r²SCAN+D4 predicts that AgAlP2Se6 [C2] has a mass per unit volume of 4.69 g/cm3 and an energy above the convex hull of competing phases of -40 meV/atom.

HSE06 hybrid DFT gives Mg2Be2TeSe3 [C2] a formation energy per atom of -1.02 eV per atom.

r2SCAN meta-GGA gives LiCaFeF6 [P-31c] (element: Li) an energy above the convex hull with all lithium removed of 24 meV/atom.

r2SCAN meta-GGA gives MnGaN2 [Pna21] a mass per unit volume of 5.51 g/cm3, an energy above the convex hull of competing phases of 198 meV/atom and an atomization energy per atom of 4.33 eV per atom.

HSE06 hybrid DFT predicts that NaScHfO4 [Cmc21] has a calculated band-gap energy of 4.88 eV.

HSE06 hybrid DFT predicts that Li2Se [F-43m] has a calculated direct gap E_g^dir of 4.41 eV.

r2SCAN meta-GGA predicts that Li2CuSn [F-43m] has a bulk modulus B of 58 GPa.

GGA-PBE gives Ca5B2N4(N3)3 [R-3m] a volume of 15.7 Å^3/atom.

r²SCAN+rVV10 predicts that NaZnB2O4F [P21] has a formation energy per atom of -2.37 eV per atom.

r2SCAN meta-GGA gives a (0001) slab of hexagonal Laves phase YOs2 an E_vac − E_F of 2.65 eV.

r²SCAN+rVV10 predicts that ScVCrSn [F-43m] has a volume of 17.9 Å^3/atom.

r2SCAN meta-GGA predicts that Lu2HfH2O4 [P-3m1] has a total magnetic moment per atom of 0.00 Bohr magnetons per atom.

HSE06 hybrid DFT gives zircon-type ScVO4 [I41/amd] a calculated direct gap E_g^dir of 4.17 eV. As measured, it has an optical gap of 3.49 eV (77 K, lowest band of the luminescence excitation spectrum).

r2SCAN meta-GGA gives K2La2O2Br5 [I4/mmm] a formation energy per atom of -2.48 eV per atom.

r2SCAN meta-GGA gives Sc3Pt3BeSi2 [P-62m] a total magnetic moment per atom of 0.00 Bohr magnetons per atom.

r2SCAN meta-GGA predicts that cubic Laves phase YbAl2 has a formation energy per atom of -0.49 eV per atom.

r²SCAN+U, with Eu²⁺ and U = 5 eV predicts that SrEu(CO3)2 [P3m1] has a lowest-lying empty 4f level position calculated with r2SCAN + Hubbard U of 12.8 eV and an uppermost filled 4f level position calculated with r2SCAN + Hubbard U of 1.9 eV.

GGA-PBE predicts that CrSO3 [Pnma] has a total magnetic moment per atom of 0.00 Bohr magnetons per atom.

r²SCAN+U gives Mg3Fe2O5 [Cm] a mass per unit volume of 4.41 g/cm3, an energy above the convex hull of competing phases of 44 meV/atom and a density of states at the Fermi level of 0.11 per eV per atom.

GGA-PBE gives GdVN2S [Cmcm] a mass per unit volume of 6.38 g/cm3, an energy above the convex hull of competing phases of 154 meV/atom, an atomization energy per atom of 5.78 eV per atom and a density of states at the Fermi level of 0.38 per eV per atom.

r²SCAN+U gives KFeO2 [P3121] a mass per unit volume of 3.31 g/cm3 and an energy above the convex hull of competing phases of 36 meV/atom.

r²SCAN+U gives FeSnO3(OH) [Pmc21] a current spin polarization along the optimal direction of 0.0 %, a max. AM spin splitting of 0.00 eV, an average altermagnetic spin splitting of 0.000 eV and an E(lowest non-altermagnetic order) − E(lowest altermagnetic order) of -10.5 meV per magnetic atom.

r²SCAN+rVV10 gives KInS2 [R-3m] a total magnetic moment per atom of 0.00 Bohr magnetons per atom.

r2SCAN meta-GGA predicts that PbAs2O6 [P-31m] has a mass per unit volume of 6.57 g/cm3, an energy above the convex hull of competing phases of -67 meV/atom and an atomization energy per atom of 4.24 eV per atom. When PbAs2O6 (P-31m) is measured, the density is 6.42 g/cm³ (288 K, specific gravity 15/15 C, crystalline salt).